crystal, space group, system, functional, remark, result, expt.
(11-20)-oriented BaSrSbI surface, "R3m, No. 160", 4.9 Å thick film, LDA, -, calculated minimum vertical band gap 1.664 eV, -
PbAt2, "P63mc, No. 186", -, HSE06, -, calculated minimum vertical band gap 2.106 eV; directionally averaged hole effective mass (harmonic mean) 0.523 m0, -
BeZn2STe2, P63mc, "(10-10) surface, 10.4 Å film", HSE06, -, calculated minimum vertical band gap 2.240 eV, -
(100)-oriented Cs2UO4 surface, "I4/mmm, No. 139", 4.4 Å thick film, HSE06, -, calculated minimum vertical band gap 3.619 eV, -
(110)-oriented NaCuC2 surface, "P4/mmm, No. 123", 13.1 Å thick film, HSE06, -, calculated minimum vertical band gap 2.425 eV, -
AgHg2InS4, Cm, "(010) surface, 6.2 Å film", LDA, -, calculated minimum vertical band gap 1.460 eV, -
(11-20)-oriented MgCdZnSe3 surface, "P3m1, No. 156", 6.2 Å thick film, HISS, -, calculated minimum vertical band gap 3.260 eV, -
(010)-oriented monoclinic Cu2SiS3 surface, "Cc, No. 9", 16.6 Å thick film, PBEsol, -, calculated minimum vertical band gap 1.092 eV, bulk Cu2SiS3 (Cc): band gap 2.56 eV (powder)
(100)-oriented CaGa2SiN4 surface, "I-42m, No. 121", 4.9 Å thick film, HSE06, -, calculated minimum vertical band gap 1.202 eV, -
NaAg2Cl3, I4/mmm, "(100) surface, 7.8 Å film", AM05, -, calculated minimum vertical band gap 1.888 eV, -
(010)-oriented SrLaAgSTe2 surface, "Cmcm, No. 63", 14.4 Å thick film, HSE06, -, calculated minimum vertical band gap 1.766 eV, -
(010)-oriented BeZn2S3 surface, "Imm2, No. 44", 21.9 Å thick film, PBEsol, -, calculated minimum vertical band gap 2.892 eV, -
(100)-oriented ordered Mg0.5Zn0.5O surface, "Pna21, No. 33", 5.7 Å thick film, BEEF-vdW, -, calculated minimum vertical band gap 2.268 eV, "Mg0.5Zn0.5O (alloy, P63mc): band gap 4.5 eV (film)"
(110)-oriented MgLa2O4 surface, "Cmce, No. 64", 10.0 Å thick film, v2-sregTM, -, calculated minimum vertical band gap 3.307 eV, -
(100)-oriented BPSe4 surface, "I-4, No. 82", 5.6 Å thick film, PBEsol, -, calculated minimum vertical band gap 1.485 eV, -
(100)-oriented CsLi2Sb surface, "Pmmn, No. 59", 14.3 Å thick film, HSE06, -, calculated minimum vertical band gap 1.713 eV, -
In2Po5, "C2/m, No. 12", -, LDA (VWN), doubtful: the gap is so narrow that the bands may be crossed or inverted, calculated minimum vertical band gap 0.424 eV, -
(100)-oriented ordered Cd0.6Zn0.4Te surface, "I-4m2, No. 119", 8.9 Å thick film, PBEsol, -, calculated minimum vertical band gap 1.500 eV, "Cd0.6Zn0.4Te (alloy, F-43m): band gap 1.84 eV (film, 4.5 K, exciton photoluminescence plus binding energy)"
(11-20)-oriented KLi2AsBr6 surface, "R-3, No. 148", 6.7 Å thick film, HSEsol, -, calculated minimum vertical band gap 3.782 eV, -
InGa3Al2N6, C2, "(100) surface, 14.4 Å film", HISS+SOC, -, calculated minimum vertical band gap 3.620 eV, -
BiInSe3, Pnma, -, PBEsol, -, calculated minimum vertical band gap 1.241 eV, -
(010)-oriented SrSnS2 surface, "P21/m, No. 11", 10.4 Å thick film, HSE06, -, calculated minimum vertical band gap 1.205 eV, -
IrSb2, P21/c, -, SCAN+rVV10, -, calculated minimum vertical band gap 0.831 eV, -
Li2PbO3, -, "slab model of the (010) surface, thickness ~14 Å, Zr replacing the outermost Pb atoms", HISS+SOC, -, calculated minimum vertical band gap 2.673 eV, -